Calculated properties

r2SCAN+rVV10 gives CuTe₂Cl (Pcca, #54) a volume of 26.6 Å³/atom. In the lab, CuTe2Cl (P21/c) shows a volume of 27.39 Å³/atom (diffraction).
HSE06 gives Ag3Au5S4 (P-1) a calculated E_gap of 1.96 eV.
r2SCAN+U gives MnSnCl₄ (Fdd2, #43) a volume of 26.6 Å³/atom.
r2SCAN gives LaTiO₂N (P3̄m1, #164) an E_f of -2.95 eV/atom.
HSEsol predicts that KTlS₂ (I4̄m2, #119) has a volume of 26.2 Å³/atom.
r2SCAN+rVV10 predicts that K₄CrAgAs₃ (P2₁/m, #11) has an E_f of -0.45 eV/atom.
PBE predicts that YIrGa (Pnma) has a shear modulus of 33.2 GPa and an elastic modulus (E) of 91 GPa.
r2SCAN predicts that Rb₂NiMn₂O₆ (C2/m, #12) has an E_f of -1.81 eV/atom.
r2SCAN gives KNi2(PO4)2 (R-3) an E_f of -1.96 eV/atom.
r2SCAN predicts that AgSiBS₄ (I4̄, #82) has a volume of 18.7 Å³/atom.
r2SCAN gives BaCrO₄ (I4₁/a, #88) a relative mass loss Δm/m0 for the first O₂ release step of 5.3 %.
PBE predicts that LiCuO₂ (C2/m, #12) has an E_f of -1.09 eV/atom.
r2SCAN gives Ce2In4SnBi (I4/mmm) a largest atomic magnetic moment of 0.99 μ_B, a magnetization of 0.00 T, a magnitude of the spin polarisation P at the Fermi energy of 0.0 % and a lowest energy among non-FM spin configurations, referenced to FM of -4 meV per magnetic atom.
r2SCAN gives G-phase Zr₆Ni₇Al₁₆ a total magnetic moment per atom of 0.00 Bohr magnetons per atom.
r2SCAN predicts that Cu₂SiTe₃ (Imm2, #44) has a volume of 26.0 Å³/atom.
the Bethe-Salpeter equation (on r2SCAN's bands) gives LiBO₂ (I4̄2d, #122) a lowest singlet exciton binding energy from the Bethe–Salpeter equation of 0.669 eV, a splitting between the lowest singlet and the lowest bright exciton of 571 meV and a ΔEST of 73.0 meV.